Crystal  Space group  System  Theory  Theoretical band gap [eV]  expt.
alpha-strontium disilicide (0 0 1)  -  8.2 Å film  HSE06  0.00  bulk SrSi2 (P4332): band gap 0.04 eV (polycrystal, electrical transport)
Hf₃S₅Te  -  isolated sheet  PBE  0.92  -
thiogallate-type cadmium thioaluminate  -  -  HSE03  3.88  band gap 4.2 eV (tetragonal, approximate)
ordered Si₀.₅Ge₀.₂₅Sn₀.₂₅ (112̄0)  R3m, No. 160  6.1 Å film, hydrogen-capped  r2SCAN  1.64  -
BaSi  Cmcm  (001) surface, 12.5 Å film  PBE  0.00  -
ordered GaP₀.₅As₀.₅  P3m1, No. 156  -  PBE  0.87  GaP0.5As0.5 (alloy, F-43m): band gap 2.0 eV (300 K)
GaAlN2  P3m1  (11-20) surface, 9.5 Å film  r2SCAN  2.74  -
WGeSi  I4mm  (110) surface, 4.6 Å film  PBEsol  0.00  -
ordered Ge₀.₅Si₀.₅O₂ (0 1 0)  Cmmm, No. 65  15.3 Å film  HSE06@PBE  4.16  -
ordered Sc₀.₅In₀.₅N  P4/mmm, No. 123  -  rSCAN  1.12  -
BaO₁₂Sn₄Sr₃  Im3̄m, No. 229  -  PBE  0.33  -
TiAl  P-6m2  -  PBEsol  0.00  TiAl (P4/mmm): band gap 0 eV (metallic, no gap)
BiNi₃Sn₃ (0 1 0)  Cm, No. 8  8.2 Å film  PBEsol  0.00  -
ordered LiCl₀.₅Br₀.₅ (1 1 0)  P4/mmm, No. 123  5.3 Å film  HSE06@PBE  6.46  -
stishovite (silica)  P4₂/mnm, No. 136  (0 0 1) facet, 4.0 Å film  HSE06@PBE  3.84  bulk SiO2 (P42/mnm): optical gap 8.75 eV (single crystal, 290 K, optical absorption threshold)
RuCuBC  Amm2  -  PBEsol  0.00  -